Crystal & Space group & System & Method & Remark & Result & observed \\
\hline
EuGe2-type barium silicide & - & +1.5% biaxial (10-10) strain at constant perpendicular cell length & SOGGA & - & density of states within about 0.2 eV of the Fermi energy 0.396 states/eV per atom; Fermi velocity averaged over the Fermi surface 5.885 10⁵ m/s; E_strained − E_unstrained 4.709 meV/atom; mean in-plane stress σ∥ (positive = tensile) 1.959 GPa & - \\
yuanjiangite (AuSn) & - & ε_biax = +1.2% in the (0001) plane & r2SCAN+D3(BJ) & - & density of states within about 0.2 eV of the Fermi energy 0.313 states/eV per atom; Fermi velocity averaged over the Fermi surface 12.11 10⁵ m/s; E_strained − E_unstrained 3.528 meV/atom; mean in-plane stress σ∥ (positive = tensile) 2.030 GPa & - \\
MgScIrPt & P4mm & - & r2SCAN meta-GGA & - & density of states within about 0.2 eV of the Fermi energy 0.259 states/eV per atom; Drude ħω_p (rms average over x, y and z) 3.387 eV; free-carrier plasma energy in the ab plane 3.081 eV; intraband plasma frequency ωp (E ∥ c) 3.929 eV; ⟨ρλ⟩ (orientational average) 28.49 10⁻¹⁶ Ω m²; (ρλ)_ab 35.31 10⁻¹⁶ Ω m² & - \\
vanadium aluminium carbide & R-3m & - & GGA-PBEsol & - & density of states within about 0.2 eV of the Fermi energy 0.812 states/eV per atom; Fermi velocity averaged over the Fermi surface 2.502 10⁵ m/s; Hill shear modulus 75.51 GPa; isotropic Young's modulus in the Voigt–Reuss–Hill (VRH) scheme 197.9 GPa; Drude ħω_p (rms average over x, y and z) 3.778 eV; free-carrier plasma energy in the ab plane 3.771 eV & V2AlC (P63/mmc): shear modulus 116 GPa (polycrystal, ultrasonic speeds of sound), Young's modulus 277 GPa (polycrystal, sound velocity) \\
Ta2VMnCo2 & C2/m & - & PBEsol+SOC & - & density of states within about 0.2 eV of the Fermi energy 1.276 states/eV per atom; maximum spin magnetic moment on a single atom 1.147 μ_B; largest magnitude of the atomic orbital moment μL 0.033 μ_B & - \\
Mn2FeIn & F-43m & - & GGA-PBEsol & not the ground state & density of states within about 0.2 eV of the Fermi energy 0.963 states/eV per atom; Fermi velocity averaged over the Fermi surface 1.522 10⁵ m/s; spin polarization near EF 32.21 %; Hill shear modulus 20.23 GPa; isotropic Young's modulus in the Voigt–Reuss–Hill (VRH) scheme 58.24 GPa; C11 160.2 GPa & - \\
BaCd4La & F-43m & - & BEEF-vdW & - & density of states within about 0.2 eV of the Fermi energy 0.815 states/eV per atom & - \\
fluorite-type cobalt disilicide & Fm-3m & +6.75% shear deformation between [110] and [001] & GW (G0W0 from PBEsol) & - & density of states within about 0.2 eV of the Fermi energy 0.378 states/eV per atom; Fermi velocity averaged over the Fermi surface 6.482 10⁵ m/s & - \\
dinickel germanide & P6_3/mmc & ε_biax = +1% in the (0001) plane & GGA-PBEsol & - & density of states within about 0.2 eV of the Fermi energy 0.613 states/eV per atom; E_strained − E_unstrained 3.155 meV/atom; mean in-plane stress σ∥ (positive = tensile) 4.365 GPa & - \\
TaRh & Pmma & - & WC & - & density of states within about 0.2 eV of the Fermi energy 0.949 states/eV per atom; Fermi velocity averaged over the Fermi surface 4.171 10⁵ m/s & - \\
A15 Ti3Pt & - & - & DFT-LDA & - & density of states within about 0.2 eV of the Fermi energy 1.185 states/eV per atom & - \\
MnRh2 & C2/m & at the lattice parameters of MnPd2 & BLYP & - & density of states within about 0.2 eV of the Fermi energy 1.368 states/eV per atom; spin polarization near EF 38.06 %; maximum spin magnetic moment on a single atom 3.441 μ_B & - \\
Zr3Au & P4/mmm & on the lattice of Nb3Au & MS-PBEl & - & density of states within about 0.2 eV of the Fermi energy 1.152 states/eV per atom; Fermi velocity averaged over the Fermi surface 3.496 10⁵ m/s & - \\
Y2CrN & R-3m & ε_biax = +1.5% in the (0001) plane & r2SCAN meta-GGA & - & density of states within about 0.2 eV of the Fermi energy 0.491 states/eV per atom; Fermi velocity averaged over the Fermi surface 3.299 10⁵ m/s; spin polarization near EF 12.32 %; maximum spin magnetic moment on a single atom 4.162 μ_B; E_strained − E_unstrained 5.241 meV/atom; mean in-plane stress σ∥ (positive = tensile) 2.637 GPa & - \\
La2Ag2O5 & C2/m & ε_biax = -4.5% in the (100) plane & DFT-LDA & - & density of states within about 0.2 eV of the Fermi energy 0.300 states/eV per atom & - \\
Mg3AgAl3Ge2 & P-62m & - & GGA-PBEsol & - & density of states within about 0.2 eV of the Fermi energy 0.311 states/eV per atom; Hill shear modulus 37.30 GPa; isotropic Young's modulus in the Voigt–Reuss–Hill (VRH) scheme 95.41 GPa; C11 129.9 GPa; C12 51.82 GPa; C13 36.69 GPa & - \\